At the r²SCAN level, Pt3PdV2 [#65] shows an average net Bader charge per V atom of 1.25 e, an average net Bader charge per Pd atom of -0.20 e and an average net Bader charge per Pt atom of -0.76 e.
According to r²SCAN, Pd5Ba2B4 [#12] has an interband imaginary permittivity ε″ at 0.5 eV of 20, an interband imaginary permittivity ε″ at 0.75 eV of 12, an interband imaginary permittivity ε″ at 1 eV of 12, an interband imaginary permittivity ε″ at 1.25 eV of 13, an interband imaginary permittivity ε″ at 1.5 eV of 13 and an interband imaginary permittivity ε″ at 2 eV of 15.
According to r²SCAN, Zn2CdRb3F9 [#164] has an electron DOS mass mde of 0.45 m0, a Nc at 300 K of 7.7e+18 cm^-3, an energy separation to the next conduction band of 2.94 eV, an effective mass of a hole (m*h) of 1.3 m0, a density of states effective mass of holes of 8.0 m0 and a valence-band effective DOS at 300 K of 5.6e+20 cm^-3.
According to r2SCAN+rVV10 shifted to the HSE06 gap, Rb6H5I [#12] has a direct optical absorption onset E_onset at 1 μm⁻¹ of 4.52 eV, a computed absorption onset energy minus bandgap of 0.04 eV, a direct optical absorption onset E_onset at 10 μm⁻¹ of 4.58 eV, a direct-transition absorption coefficient α(589 nm) of 0.00 per μm and an ideal solar conversion efficiency of a 0.5 micron thick PV cell without phonon-assisted absorption of 0.0 %.
According to r2SCAN+U, NiAgF3 [#63] has a θCW of -46 K.
At the r2SCAN+rVV10 level, C12H16Cl4CuN2 [#15] shows a per-atom electron population of the occupied N(2p) states of 3.5, an occupied N 2p band centre relative to the VBM of -7.22 eV, a per-atom electron population of the occupied H(1s) states of 0.6, an occupied H 1s band centre relative to the VBM of -5.82 eV, a per-atom electron population of the occupied Cu(3d) states of 9.3 and an occupied Cu 3d band centre relative to the VBM of -1.87 eV.
According to r²SCAN, GaPd2Y [#194] has an average Bader volume per Y atom of 15.0 Å³, an average Bader volume per Pd atom of 21.4 Å³ and an average Bader volume per Ga atom of 16.5 Å³.
According to r²SCAN, Au12CuMg3 [#123] has a formation energy of -0.30 eV per atom.
According to r2SCAN shifted to the HSE06 gap, AlNi2Hf2Sb [#122] has an index of refraction at 589 nm for light polarized perpendicular to the c-axis of 4.45 and a refractive index n in the crystallographic c direction at λ = 589 nm of 4.83.
According to r²SCAN, InCuSc2 [#225] has a mean atomic volume of 19.9 Å^3/atom.
According to r²SCAN, Co7Ge [#25] has a second-order elastic constant C11 of 379 GPa, a second-order elastic constant C12 of 122 GPa, a second-order elastic constant C13 of 124 GPa, a second-order elastic constant C22 of 339 GPa, a second-order elastic constant C23 of 163 GPa and a second-order elastic constant C33 of 316 GPa.
According to r²SCAN, Y2Ir3Si [P63/mmc] has an electronic density of states N(EF) with SO coupling of 0.59 per eV per atom and a SOC-corrected cohesive energy of 6.32 eV per atom.
At the r²SCAN level, SnCuYSe3 [#11] shows a dNN(Cu–Se) of 2.45 Å, a dNN(Sn–Se) of 2.79 Å and a dNN(Y–Se) of 2.86 Å.
At the r²SCAN level, ZrMg3Sc2 [#123] shows an unscreened Drude plasma frequency ħω_p of 2.70 eV, a minimum unscreened ħω_p over polarizations of 2.24 eV, a lowest plasmon energy ħω_pl of 12.61 eV, a localised surface plasmon Q factor (−ε1/ε2) for 633 nm light of 0.09, a solar absorptance of an opaque sample of 41 % and a daylight transmission at 10 nm thickness of 21 %.
According to r2SCAN+rVV10, Cd2HgSe2S [#36] has a second-order elastic constant C11 of 75.3 GPa, a second-order elastic constant C12 of 48.9 GPa, a second-order elastic constant C13 of 42.7 GPa, a second-order elastic constant C22 of 74.4 GPa, a second-order elastic constant C23 of 43.1 GPa and a second-order elastic constant C33 of 87.0 GPa.
At the r2SCAN+rVV10 level, SnTlCsCl6 [#149] shows a dNN(Sn–Cl) of 2.45 Å, a dNN(Tl–Cl) of 3.17 Å and a dNN(Cs–Cl) of 3.43 Å.
Experiment gives Zn2AuAg (Fm-3m) a volume of 15.60 Å³/atom (diffraction). At the r²SCAN level, Zn2AuAg [#8] shows a mean atomic volume of 15.6 Å^3/atom.
According to r2SCAN+rVV10, K2Rb2CsP4 [#12] has a formation energy of -0.54 eV per atom.
According to r2SCAN+U+rVV10, LiMn5Br12 [C2/m] has a dNN(Mn–Br) of 2.58 Å and a dNN(Li–Br) of 2.67 Å.
According to r²SCAN, RuNbSb half-Heusler has an incompressibility of 182 GPa.
At the r²SCAN level, LaSr2SbO6 [#148] shows a dNN(Sb–O) of 2.00 Å, a dNN(La–O) of 2.38 Å and a dNN(Sr–O) of 2.52 Å.
At the HSE level, C22H16F6O2S2 [#2] shows a computed Eg (direct) of 3.10 eV and a computed Eg^SOC of 3.09 eV.
According to r²SCAN, NbCo5 [F-43m] has a second-order elastic constant C11 of 292 GPa, a second-order elastic constant C12 of 162 GPa and a second-order elastic constant C44 of 66.9 GPa.
At the r2SCAN+U level, MnLiKO2 [#12] shows a modulus of rigidity (G) of 27.7 GPa, a Young's modulus E of 72.2 GPa, a Poisson's ratio (μ) of 0.30, a density ρ of 3.29 g/cm^3, an inverse volume compressibility of 59.2 GPa and a universal elastic anisotropy index of 1.3.
According to r2SCAN+U, Ga2MnO4 [#12] has a conduction-band effective mass of 0.31 m0.
According to r²SCAN, NaLiCuF4 [Imma] has a ΔE_hull of 50 meV atom⁻¹, an E_coh per atom of 3.95 eV per atom and a density ρ of 3.59 g/cm^3.
At the r²SCAN level, Ba2Au5Ga4 [Fmmm] shows a mean atomic volume of 23.3 Å^3/atom.
At the r²SCAN level, Rh6MnSc5 [#71] shows an electronic DOS at the Fermi energy of 0.23 per eV per atom.
According to r²SCAN, AgPt [#187] has a 5d-projected local density of states at the Fermi level per eV per platinum atom of 0.54 and a 4d-projected local density of states at the Fermi level per eV per silver atom of 0.038.
According to r²SCAN, orthorhombic ZnAs has a hole mass parallel to the c-axis of 0.19 m0, an a-axis hole effective mass of 0.34 m0 and a hole effective mass along the b axis of 0.65 m0.
At the r²SCAN level, Ba3(BO3)(PO4) [P63mc] shows a conduction-band effective mass of 0.71 m0.
According to r2SCAN+rVV10 shifted to the HSE06 gap, Rb3Tl3CdBr8 [R-3m] has a long-wavelength refractive index of 1.83, an electronic dielectric constant of 3.34, a refractive index at a wavelength of 589 nm of 1.88, a double refraction at long wavelengths of 0.024, a Δn(589 nm) of 0.029 and a reciprocal dispersive power of 22.